Simulation summary

Formula	Space group	System	Method	Remark	Theoretical VBM–CBM gap [eV]	observed
CrTiN2	I41/amd	-	DFT-r2SCAN	-	0.00	-
Ca2LaPI4	P3m1	-	DFT-r2SCAN	-	2.35	-
TaReO6	R3	-	DFT-HSE06	-	2.73	-
CuSbAs₂	I4̄2d	-	HSE06+D3	without spin-orbit coupling	0.06	-
HfTa₃Ni₂	Fmm2	-	DFT-r2SCAN	-	0.00	-
ordered Ge₀.₂₅Si₀.₇₅	I4̄2d	-	DFT-HSE06	-	1.09	-
GeSi₁₁C₁₂	P31m	-	r2SCANh	-	3.24	-
alpha-AgGaO2	R-3m	-	HSE06+D3	-	2.11	optical gap 2.4 eV (powder, optical onset)
Li₂CdSiSe₄	Pmn2₁	-	DFT-HSE06	-	2.97	-
PtTi8As4Te8	R-3m	-	DFT-r2SCAN	-	0.00	-
ScAl₇O₁₂	R3	-	DFT-HSE06	-	7.41	-
Zn₃Ge₇P₆	P4̄m2	-	DFT-HSE06	-	0.52	-
GdYBi₂₂As₈Te₂₄	P1	-	DFT-HSE06	-	0.58	-
Bi4Ge5BO17F	P1	-	r2SCANh	-	4.37	-
Mo₃AlB₈	P6/mmm	-	DFT-r2SCAN	-	0.00	-
Mg₂Cd₃ZnO₆	C2/m	start: HSE06	GW (G0W0 from HSE06)	-	2.99	-
ordered Mg₀.₅Cd₀.₅SiAs₂	I4̄	-	G0W0 with spin-orbit coupling	-	2.05	-
LiLa₂CuO₂Se₂	P4/nmm	-	DFT-r2SCAN	-	2.00	-
Li2IrO3	P-1	-	DFT-HSE06	-	1.59	Li2IrO3 (C2/m): band gap 0.34 eV (optical conductivity onset)
Ta₁₀NbPd	Cmmm	-	DFT-r2SCAN	-	0.00	-
Ba₈Sb₂Te₂S₃	C2/m	-	r2SCAN+rVV10	-	0.00	-
LiMgZnBeScSe₅	P1	-	DFT-HSE06	-	2.27	-
Hf3Se2S4	C2/m	-	DFT-HSE06	-	1.74	-
Cu₂NiFeS₄	P4̄2m	-	DFT-HSE06	-	0.44	-
half-Heusler ZrPdGe	-	-	r2SCAN+rVV10	-	0.74	-
SrSi(BO3)2	Ibam	-	DFT-HSE06	-	6.52	-
LiLu₁₅Ti₇WO₄₀	P1	-	r2SCANh	-	3.54	-
BaReF₆	R3̄m	-	DFT-r2SCAN	-	2.61	-
Ti2InBi	P4/nmm	no spin	DFT-r2SCAN	-	0.00	-
Li₆O₂Te	P3̄1m	-	DFT-HSE06	-	3.61	-
LaY₂In₃O₉	P6₃	-	DFT-HSE06	-	3.63	-
nickel chromate	R3̄	-	r2SCAN+U+rVV10	-	1.98	-